| formula | symmetry | case | method | remark | result | expt. |
|---|---|---|---|---|---|---|
| TaVMoS6 | P3m1 | - | rVV10 | - | average DOS within approximately ±0.2 eV of the Fermi level 0.442 states/eV per atom; spin polarisation of the electronic states near the Fermi level -28.30 %; VRH shear modulus G 31.10 GPa; VRH-averaged elastic modulus E 78.31 GPa; elastic stiffness constant C11 186.4 GPa; elastic stiffness constant C12 58.85 GPa | - |
| Cs2NaAsBr5Cl | No. 107 | - | MACE-MPA-0 (machine-learned potential) | - | ΔEf -1.43 eV per atom | - |
| Y6Si3TeS2 | No. 12 | - | PBEsol | - | average DOS within approximately ±0.4 eV of the Fermi level 0.284 states/eV per atom; VRH shear modulus G 45.54 GPa; VRH-averaged elastic modulus E 114.6 GPa; highest phonon frequency at q = 0 for the cell used in the calculation 293.3 cm^-1; energy relative to the composition-weighted average of Y2SiTe and Y2SiS in their P4/mmm forms 8.081 meV atom⁻¹; Poisson's ratio (Hill) 0.258 | - |
| Ta2W3N5 | P-6m2 | - | optPBE-vdW | - | cell volume per atom 10.7 Å³ per atom | - |
| FrCu3S2 | No. 164 | - | r²SCAN | without LO-TO splitting | ω_max(Γ) 428 cm^-1 | - |
| CuIr3 | No. 65 | +1.2% [100] uniaxial strain | TASK | - | average DOS within approximately ±0.2 eV of the Fermi level 1.376 states/eV per atom; avg. Fermi velocity vF 3.509 10⁵ m/s | - |
| HfSnO4 | No. 141 | - | r2SCAN+D3(BJ)-ATM | - | highest phonon frequency at q = 0 for the cell used in the calculation 869.4 cm^-1 | - |
| ScAgGa | No. 44 | - | r²SCAN | - | directionally averaged bare plasma frequency 3.579 eV; directionally averaged resistivity–mean free path product 19.78 10⁻¹⁶ Ω m² | - |
| AgAsO3 | No. 12 | - | PBEsol | - | cell volume per atom 12.2 Å³ per atom | AgAsO3 (Pca21): volume 13.57 Å³/atom (diffraction) |
| HfMnCoGe | No. 216 | - | HSE06 | - | lowest zone-centre optic mode frequency (negative when imaginary) 192.1 cm^-1 | - |
| CsKGeCl6 | No. 216 | - | r²SCAN | doubtful | reciprocal of the direction-averaged inverse hole effective mass 1.762 mₑ | - |
| LiPd2Cu9 | No. 164 | - | PET-OMat-S (machine-learned potential) | - | cell volume per atom 12.5 Å³ per atom | - |